| Formula | Space group | Case | Theory | Remark | Result | measured |
|---|---|---|---|---|---|---|
| Sc$_{2}$IrCoGa$_{4}$ | Amm2 | +1% isotropic strain within the (001) plane | SevenNet-0 (machine-learned potential) | - | E$_{strain}$ 1.649 meV/atom; mean in-plane stress (negative in compression) 1.599 GPa | - |
| Hf$_{2}$Ir$_{2}$Co$_{2}$InGa | P$\bar{4}$m2 | - | r²SCAN | - | formation energy per atom -0.66 eV per atom | - |
| Ni$_{2}$N | P4$_{2}$/mnm | - | r²SCAN | - | unit-cell parameter a 4.530 Å; unit-cell edge length c 2.807 Å; density 7.577 g/cc; mean nearest-neighbour (NN) spacing 1.890 Å | - |
| HfPtS$_{4}$ | P2/m | - | rev-vdW-DF2 | - | volume per atom 20.3 A^3/atom | - |
| SrAg$_{4}$Zn | P$\bar{6}$m2 | - | r2SCAN+SOC | - | formation energy per atom -0.19 eV per atom | - |
| Pd$_{3}$S | Cmcm | +3% [100] uniaxial strain, lateral dimensions fixed | HISS | - | DOS near E$_{F}$ (about ±0.2 eV) 0.187 states/eV per atom | - |
| Au$_{2}$CdSiS$_{3}$Te | Cm | - | r²SCAN | - | volume per atom 24.2 A^3/atom | - |
| Sc$_{2}$InGaO$_{6}$ | R3 | R3 site ordering, fraction of unlike pairs = 67% | MACE-MPA-0 (machine-learned potential) | - | volume per atom 12.6 A^3/atom | - |
| scheelite-type CaMoO$_{4}$ | - | +2% biaxial strain parallel to (001), zero out-of-plane strain | PBEsol | - | E$_{strain}$ 5.369 meV/atom; mean in-plane stress (negative in compression) 3.584 GPa | - |
| As$_{2}$TeSeBr$_{2}$ | Pm | - | rVV10 | doubtful | electron effective mass m* 0.22 m₀ | - |
| In$_{2}$B$_{2}$PAs$_{3}$ | Cm | +1.5% biaxial strain parallel to (010), zero out-of-plane strain | HSE06 | - | theoretical energy band gap 0.44 eV | - |
| L12 Fe$_{3}$Pt | Pm$\bar{3}$m | +4.5% [110] uniaxial strain, lateral dimensions fixed | optB88-vdW | - | mean carrier speed at the Fermi energy 2.908 10⁵ m/s; spin polarization P close to the Fermi level -67.10 %; largest on-site spin moment 2.752 μ_B | unstrained Fe3Pt (Pm-3m): ordered moment 2.7 μB (for Fe) |
| YAl$_{2}$Ga$_{6}$ | P6/mmm | - | r2SCAN-L | - | formation energy per atom -0.04 eV per atom | - |
| La2PdZnSb2O2 | #115 | - | WC | - | formation energy per atom -1.82 eV per atom | - |
| Li$_{2}$CdSiTe$_{4}$ | I$\bar{4}$2m | - | HSE06 | - | theoretical energy band gap 2.12 eV | - |
| Co3Pd | P-6m2 | on the lattice of Co3Ni | PBEsol | - | mean nearest-neighbour (NN) spacing 2.370 Å; mean distance between the palladium site and the 12 closest atoms 2.497 Å | - |